r²SCAN+rVV10 predicts that a 2D sheet of Sn₂GeMgO₄ (uniaxially strained by +0.8% along a shortest lattice vector) has a calculated E_g of 2.70 eV.
HSE06@PBE gives cubic AgCl in Fm3̄m (at the lattice parameters of AgBr) a calculated E_g of 2.43 eV. In experiments on unstrained AgCl (Fm-3m), the band gap is 3.25 eV (0 K, indirect).
AM05 gives cubic PtCs₂Cl₆ in Fm3̄m a calculated E_g of 1.97 eV. In experiments on PtCs2Cl6 (Fm-3m), the optical gap is 2.16 eV (powder).
AM05+SOC predicts that cubic HfO₂ in Pa3̄ has a calculated E_g of 3.69 eV. Experiment gives HfO2 (phase not stated) a band gap of 5.8 eV (approximate).
HSE06 predicts that a 2D sheet of Zr₃SSe₅ (at the lattice parameters of Pt₃SSe₅) has a calculated E_g of 1.04 eV.
r²SCAN0 gives rutile-type FeF₂ (at the lattice parameters of MnF₂) a calculated E_g of 4.51 eV.
PBEsol gives orthorhombic Ni₄PtFeMn₂ in Pmm2 ((010) biaxial strain, ε = +3%) a calculated E_g of 0.00 eV.
r2SCAN gives orthorhombic ordered Hf₀.₂₅Ti₀.₇₅Si₂ in Amm2 ([100], [010] shear strain component = +2.25%) a calculated E_g of 0.00 eV.
PBE0@PBE predicts that orthorhombic InS (at p = 3 GPa) has a calculated E_g of 1.56 eV. In the lab, InS (β, orthorhombic, Pnnm) at ambient pressure shows a band gap of 2.07 eV (indirect).
PBEsol predicts that orthorhombic perovskite RuCaO₃ (ε_[100] = -0.8%, uniaxial) has a calculated E_g of 0.00 eV. Measurements on unstrained RuCaO3 (Pnma) find a band gap of 0 eV (a metal, no gap).
revTPSS gives WMo in Cmmm (-4.5% biaxial strain in the (001) plane) a calculated E_g of 0.00 eV.
HSE06@PBE gives trigonal Ga₅In₃Se₆S₂ in P3m1 a calculated E_g of 1.49 eV.